Calculated properties

## Pt8WNb3 [Immm]
DFT (PBEsol) results
density of states within about 0.4 eV of the Fermi level: 0.508 states/eV per atom

## SnGe [F-43m]
AM05 results
bulk modulus: 51 GPa

## In3Pd4Co [P2/m], -0.8% biaxial strain in the (001) plane
HSE12 results
computed band gap: 0.00 eV

## AlCu2Ag [Pm], -1.2% uniaxial strain along [010]
r2SCAN meta-GGA results
volume: 13.8 Å³/atom

## Sb2Ga3As5 [Imm2]
r2SCAN meta-GGA results
mean electron effective mass: 0.19 m_e

## V2MoO8 [Cmm2], +2% biaxial strain in the (010) plane
r2SCAN meta-GGA results
volume: 13.4 Å³/atom
observed: unstrained V2MoO8 (Cmm2): volume 13.18 Å³/atom (diffraction)

## Ag2CuAu9 [Cmmm], at 8 GPa
PET-OMat-S (machine-learned potential) results
volume: 16.5 Å³/atom

## Mo5Ti3 [P4/mmm]
HSE06 hybrid DFT results
formation energy: -0.08 eV/atom